First-principles data

Crystal, Space group, System, expt., Functional, Remark, Result
ordered Hf0.5Ti0.5Ag5, I4/mmm, "+1% [001] uniaxial strain, lateral dimensions fixed", -, BEEF-vdW, -, DOS within ~0.4 eV of E_F 0.587 states/eV per atom
Ta3WGe3, R3m, -, -, r²SCAN, -, crystallographic density D_x 13.41 g/cm³; ⟨d_NN⟩ 2.750 angstrom; unit-cell edge length a 2.942 angstrom; unit cell dimension c 46.80 angstrom; average distance from the Ge site to its 6 nearest neighbors 2.763 angstrom
Sc3HfCo4, Pmmm, "biaxial ε_∥ = -0.75%, (001) plane", -, r²SCAN, -, theoretical energy band gap 0.0 eV
VS2, Fd-3m, -, -, r²SCAN, -, crystallographic density D_x 3.587 g/cm³; ⟨d_NN⟩ 2.370 angstrom; unit-cell edge length a 9.481 angstrom; average distance from the V site to its 6 nearest neighbors 2.370 angstrom
LaAuCu4, F-43m, -, -, r²SCAN, -, V/N 16 Å³ per atom
Pd10Au2SeS, I4/mmm, -, -, mTASK, -, theoretical energy band gap 0.0 eV
Ca2SeF2, P-3m1, -, -, HSE, -, theoretical energy band gap 3.8 eV
In4GaAs4Bi, R3m, -, -, r²SCAN, -, E_f -0.3 eV/atom
Nb5Ru, Cmmm, applied [001]–[100] shear of +1.5%, -, r²SCAN, -, ⟨d_NN⟩ 2.775 angstrom; d_min(Nb–first shell) 2.759 angstrom; maximum distance from Nb to its first-shell neighbors 3.340 angstrom
La3RuSn, Fmmm, -, -, PET-OMat-S (machine-learned potential), -, "G_Hill 15.16 GPa; polycrystalline Young's modulus (Hill) 41.24 GPa; ν_VRH 0.360; speed of sound (longitudinal, polycrystalline) 3.062 km/s; transverse wave speed c_T in a polycrystalline solid 1.433 km/s; Θ_D (elastic) 157.0 K"
2H-MoTe2, P6_3/mmc, applied [1-100]–[0001] shear of +6.75%, unstrained MoTe2 (P63/mmc): smallest direct gap = 1.03 eV (room-temperature photoluminescence), HSE, -, theoretical smallest direct gap 1.390 eV
ZrScC4, P6/mmm, -, -, HSE, -, V/N 9 Å³ per atom
SiO2, Ama2, P = 8 GPa, "SiO2 (hexagonal, P3121) at ambient pressure: band gap = 8.9 eV (direct)", r2SCAN0, -, theoretical energy band gap 9.3 eV
BaCo2Si2, I4/mmm, -, -, PET-OMat-S (machine-learned potential), -, V/N 19 Å³ per atom
NiCo6Pt, P-6m2, -, -, MACE-MPA-0 (machine-learned potential), -, E_f 0.0 eV/atom
AgC2N3, Pnma, P = 6 GPa, AgC2N3 (Pnma) at ambient pressure: volume = 14.53 Å³/atom (diffraction), GGA-PBEsol, -, V/N 12 Å³ per atom
GaSnO3, P-31m, cell parameters taken from AlSnO3, -, GGA-PBEsol, -, electron effective mass m* 0.27 m0
fcc Ar, -, P = 1.5 GPa, "Ar (solid, Fm-3m) at ambient pressure: band gap = 14.17 eV (Wannier exciton series limit, exciton absorption spectra)", HSE06+D3, -, theoretical energy band gap 10.5 eV
LaPdCuZn, R3m, -, -, r2SCAN+SOC, -, E_f -0.5 eV/atom
Sr2RhAl, R3m, -, -, GGA-PBEsol, -, lowest optical-branch frequency at the BZ center (negative for an imaginary mode) 70.54 cm^-1
C4H5N3O2, P1, +1% uniaxial strain along [010], -, LDA, -, hole effective mass m_h* harmonically averaged over directions 1.713 m0
Ni4CuAgIn6, P2/m, uniaxially strained by +0.8% along [100], -, vdW-DF2, -, DOS within ~0.4 eV of E_F 0.459 states/eV per atom
ZnSiP2, Pna2_1, uniaxially strained by +0.75% along [100], -, r²SCAN, -, V/N 19 Å³ per atom
CsInZnSe2, Cmme, -, -, MACE-MPA-0 (machine-learned potential), without LO-TO splitting, highest Γ-point phonon frequency 198 cm^-1